First-principles data

Crystal & Symmetry & System & lab value & Theory & Remark & Result \\
\hline
InGa$_{2}$P$_{3}$ & I$\bar{4}$m2, tetragonal & Si-for-Ga substitution, sublattice concentration 1/10 & - & DFT (PBE) & doubtful: it includes the strain energy of another functional's geometry & energy of substitution 1.40 eV \\
rock-salt zirconium nitride & - & (001) face, 15.9 Å thick layer & - & DFT (PBE) & - & electronic density of states near the Fermi level (within about 0.2 eV) 0.329 states/eV per atom \\
SnGePCl & Pmn21 & sheet, 2 layers & - & r2SCAN+rVV10 & - & calculated minimum direct band gap 1.473 eV \\
MoSeTe & P6$_{3}$mc, hexagonal & ultrathin sheet, 1L & - & DFT (PBEsol) & - & calculated minimum direct band gap 1.404 eV \\
gold & - & thin film exposing the (111) face, thickness ~9 Å, In replacing the outermost Au atoms & - & r2SCAN meta-GGA & doubtful & electronic density of states near the Fermi level (within about 0.2 eV) 0.365 states/eV per atom \\
CuZnO$_{2}$ & - & thin film exposing the (110) face, thickness ≈ 8 Å, indexed as {110} in the underlying tetragonal cell, Mg substituted for the outermost Cu & - & r2SCAN meta-GGA & - & net spin moment 0.12 μB/atom \\
NbV$_{2}$Si$_{6}$ & C222, orthorhombic & (001) face, 19.3 Å thick layer & - & DFT (PBE) & - & electronic density of states near the Fermi level (within about 0.2 eV) 0.610 states/eV per atom \\
Al$_{2}$GeSiO$_{7}$ & Cm, monoclinic & - & - & r2SCAN meta-GGA & - & lattice parameter a 6.348 Å; b lattice parameter 7.812 Å; cell length c 4.915 Å; density ρ 3.861 g/cm^3; nearest-neighbor distance averaged over all atoms 1.696 Å; angle β between the conventional lattice vectors a and c 109.8 ° \\
TaMoN$_{2}$ & P$\bar{3}$m1, trigonal & (10$\bar{1}$0) face, 10.0 Å thick layer & - & DFT (PBE) & - & electronic density of states near the Fermi level (within about 0.2 eV) 0.417 states/eV per atom \\
ordered AlAs$_{0.5}$Sb$_{0.5}$ & R3m, rhombohedral & (11$\bar{2}$0) face, 6.3 Å thick layer & - & DFT (PBE) & - & nearest-neighbor distance averaged over all atoms 2.526 Å; film thickness measured between the outermost atomic centers 4.956 Å; closest atom–atom distance 2.450 Å \\
gallium phosphide & - & (110) face, 11.6 Å thick layer & ionisation energy 6.01 eV ((110) face) & DFT (PBE) & - & ionization potential 5.31 eV \\
VCoSi & Pnma, orthorhombic & - & a = 5.941 Å (powder, Guinier X-ray diffraction, on the paper's own axes) & DFT (PBE) & - & lattice parameter a 5.959 Å; b lattice parameter 3.551 Å; cell length c 6.826 Å; density ρ 6.344 g/cm^3; nearest-neighbor distance averaged over all atoms 2.334 Å; closest atom–atom distance 2.244 Å \\
HfZrO4 & P-4m2 & - & - & DFT (PBE) & - & lattice parameter a 3.612 Å; cell length c 5.261 Å \\
tantalum & - & thin film exposing the (110) face, thickness ~9 Å, Mo replacing the outermost Ta atoms & - & DFT (PBE) & - & electronic density of states near the Fermi level (within about 0.2 eV) 0.965 states/eV per atom \\
Na3PS4 & I-43m & - & Na3PS4 (P-421c): band gap 4.05 eV (powder, UV-vis diffuse reflectance) & DFT (PBE) & - & calculated E$_{g}$ 2.22 eV \\
2H-tungsten disulfide & P6$_{3}$/mmc, hexagonal & ultrathin sheet, 3-layer stack & WS2 (R3m): ionisation energy 5.74 eV (film, 1 layer) & rev-vdW-DF2 & - & ionization potential 5.45 eV \\